DFT results

* BiInO₃ (bismuth indate) (Pna2₁), +0.75% biaxial strain in the (100) plane: HSE06 hybrid DFT computed E_g (direct) 4.288 eV, median energy of optical excitations 7.332 eV
* C₂H₂Cl₄ (P2₁/c): HSE06 hybrid DFT computed E_g (direct) 6.801 eV, orientationally averaged effective hole mass (harmonic average) 2.740 m_0
* Ti5WRu4 (P4/mmm): DFT (PBEsol) elastic stiffness coefficient c33 403.0 GPa, elastic stiffness coefficient c44 94.01 GPa, ν (Hill average) 0.297, polycrystalline longitudinal elastic wave velocity v_l 6.234 km s⁻¹, polycrystalline shear wave velocity 3.352 km s⁻¹, θ_D from elastic constants 457.7 K
* LiIn₇ (Fm-3m): r2SCAN meta-GGA E_f -0.09 eV atom⁻¹
* Ru4Co2MnNi (Amm2): N12 (remark: doubtful) total magnetic moment per atom 0.18 μB/atom
* B₄As₃N (P-43m): GFN1-xTB (tight binding) Hill-averaged shear modulus G_H 148.8 GPa, Young's modulus (Voigt–Reuss–Hill average) 351.5 GPa, elastic stiffness coefficient c11 341.3 GPa, elastic stiffness coefficient c12 105.1 GPa, elastic stiffness coefficient c44 173.5 GPa
* In₃Ga₃NP₄As (P1), -1.5% biaxial strain in the (010) plane: HSE06 hybrid DFT length of lattice vector a 6.647 Å, b-axis lattice constant 6.803 Å, length of lattice vector c 7.417 Å, mass per unit volume 5.049 g/cc, mean NN distance 2.241 Å, smallest first-neighbour distance of gallium 1.952 Å
* CaAg₂ (Imma), +2% biaxial strain in the (001) plane, other dimensions held: r2SCAN meta-GGA mean NN distance 2.936 Å, smallest first-neighbour distance of calcium 3.270 Å, largest Ca–ligand distance in the first coordination shell 4.099 Å
* LaHBrI (P-3m1), on the lattice of YHBrI: G0W0+BSE (remark: doubtful) binding energy E_b of the lowest-energy direct exciton 0.455 eV, lowest bright exciton energy 4.315 eV, RI at 589 nm (incl. excitons) 2.332
* LuScRh₂Te₂ (P-4m2): PET-OMat-S (machine-learned potential) (remark: without LO-TO splitting) highest optical phonon frequency at Γ 229 cm^-1
* Mn4Pd5 (I4/mmm): PET-OMat-S (machine-learned potential) (remark: not the ground state) E_f -0.17 eV atom⁻¹
* Ni2PdCuSn4 (P-3m1): HSE06 hybrid DFT E_f -0.30 eV atom⁻¹
* B11 TiCu, +2.25% shear strain between [110] and [001]: HSE06 hybrid DFT computed band gap E_g 0.00 eV
* Ta3MgN (Cmcm): DFT (PBEsol) E_f -0.42 eV atom⁻¹
* HgTe (mercury telluride) (P6₃/mmc), at 1 GPa: r2SCAN meta-GGA (remark: doubtful: it relaxed to a cell whose proportions differ from the given one's by over 8%) near-Fermi-level density of states (DOS, window half-width ≈ 0.2 eV) 0.432 states/eV per atom, Fermi-surface average of v_F 2.176 10⁵ m/s
* Ni₈In (I4/mmm), no spin: r2SCAN meta-GGA length of lattice vector a 7.582 Å, length of lattice vector c 3.565 Å, mass per unit volume 9.470 g/cc, mean NN distance 2.421 Å
* YSe (F-43m): r2SCAN meta-GGA mean atomic volume 32.4 Å³ per atom; vs measured: YSe (Fm-3m): volume = 23.19 Å³/atom (diffraction)
* WCoNi₂ (I4/mmm): DFT-LDA (remark: doubtful: it includes the strain energy of another functional's geometry) E_f -0.13 eV atom⁻¹
* Cd4HgO5 (I4/m): DFT (PBEsol) near-Fermi-level density of states (DOS, window half-width ≈ 0.2 eV) 0.170 states/eV per atom
* InAlTe2 (Pnma): TM (remark: doubtful: it includes the strain energy of another functional's geometry) E_f -0.26 eV atom⁻¹
* ordered IrPSe₀.₇₅S₀.₂₅ (R3): PET-OMat-S (machine-learned potential) Hill-averaged shear modulus G_H 118.0 GPa, Young's modulus (Voigt–Reuss–Hill average) 289.7 GPa, elastic stiffness coefficient c11 321.3 GPa, elastic stiffness coefficient c12 86.13 GPa, elastic stiffness coefficient c13 117.2 GPa, elastic stiffness coefficient c33 312.1 GPa
* Na₂CdBr₄ (Cmmm): HSE06 hybrid DFT lowest photon energy hν with α ≥ 10 μm⁻¹ 5.298 eV, optical reflectivity at a wavelength of 589 nm 7.709 %, RI at 589 nm 1.769, extinction coefficient k at 589 nm 0.000, RI at 193 nm 2.112, extinction coefficient k at 193 nm 0.511
* ordered Mg₀.₅Zn₀.₅TeO₄ (P2): DFT (PBEsol) (remark: without LO-TO splitting) highest optical phonon frequency at Γ 780 cm^-1
* V₄HfSiN₂ (P-6m2): DFT (PBEsol) near-Fermi-level density of states (DOS, window half-width ≈ 0.2 eV) 0.868 states/eV per atom
* pyrite-type silica (Pa-3): SevenNet-l3i5+D3(BJ) (machine-learned potential) E_f -2.37 eV atom⁻¹; vs measured: SiO2 (phase not stated): formation enthalpy = -910.7 kJ/mol, or -3.146 eV/atom (298 K)
* RaN₂ (C2/c), +1.5% biaxial strain in the (010) plane, other dimensions held: TASK near-Fermi-level density of states (DOS, window half-width ≈ 0.2 eV) 0.617 states/eV per atom
* K2Zr2O5 (C2/m): r2SCAN meta-GGA computed band gap E_g 4.32 eV
* NaCdAsO₄ (I-4): DFT (PBEsol) mass per unit volume 3.919 g/cc, mean NN distance 1.867 Å, length of lattice vector a 4.971 Å, length of lattice vector c 9.409 Å, average distance from the Cd site to its 4 nearest neighbors 2.168 Å
* SiCl3 (R-3), at 1 GPa: r2SCAN+D3(BJ) lowest photon energy hν with α ≥ 10 μm⁻¹ 5.673 eV, optical reflectivity at a wavelength of 589 nm 8.404 %, RI at 589 nm 1.817, extinction coefficient k at 589 nm 0.000, RI at 193 nm 1.974, extinction coefficient k at 193 nm 0.449
* RaSrCaFeS₆ (F-43m): r2SCAN+rVV10 near-Fermi-level density of states (DOS, window half-width ≈ 0.2 eV) 0.472 states/eV per atom, spin polarisation in the vicinity of the Fermi level -29.82 %, largest atomic spin magnetic moment 2.594 μB
* Na₂TiWN₄ (I-4): WC E_f -1.08 eV atom⁻¹
* Cu₂In₃Si₂ (C2/m): r2SCAN meta-GGA E_f 0.24 eV atom⁻¹